We ran r2SCAN on Fe₃O₅ in C2/c and found that its E_form is -1.54 eV per atom. We ran HSE06 on Ba₂CdWO₆ in I4/m and found that its net magnetization is 0.00 μ_B/atom. We ran r²SCAN+rVV10 on ordered In₀.₅Ga₀.₅Br in Pmma and found that its V/N is 28.9 A^3/atom. We ran r2SCAN on KClO₃ in Pnma and found that its V/N is 17.0 A^3/atom. Measurements on it find a volume of 17.35 Å³/atom (296 K, diffraction). We ran r2SCAN on BaSrFe₂O₆ in P6₃mc and found that its V/N is 12.5 A^3/atom. When rock-salt AgBr is calculated with r²SCAN+rVV10, the density is 6.61 g/cm³, the energy relative to competing phases is -53 meV/atom and the cohesive energy Ec is 2.76 eV per atom. In the lab, it shows a density of 6.478 g/cm³ and a cohesive energy of 2.5745 eV per atom (enthalpy of atomisation at 298 K). When Fe₂VO₅ in Cmc2₁ is calculated with r²SCAN+U, the density is 4.48 g/cm³ and the energy relative to competing phases is 45 meV/atom. When CrF₂ in Pbam is calculated with r²SCAN+U, the computed direct gap Eg^dir is 2.91 eV. We ran r²SCAN+U on MoTcF₇ in Cmmm and found that its V/N is 14.2 A^3/atom. We ran r²SCAN+rVV10 with independent particles and HSE06's gap, at 589 nm on tetragonal BiOI in P4/nmm (gap: HSE06, wavelength: 589, thickness: 500) and found that its index of refraction at λ = 589 nm (if hν is below the direct bandgap) is 2.85 and its refractive-index anisotropy Δn at 589 nm (when below the direct energy gap) is 0.292. We ran HSE06 on NbNBr in R3̄m and found that its computed VBM–CBM gap is 0.00 eV. When CaC₂ in Immm is calculated with HSE06, the computed VBM–CBM gap is 3.78 eV.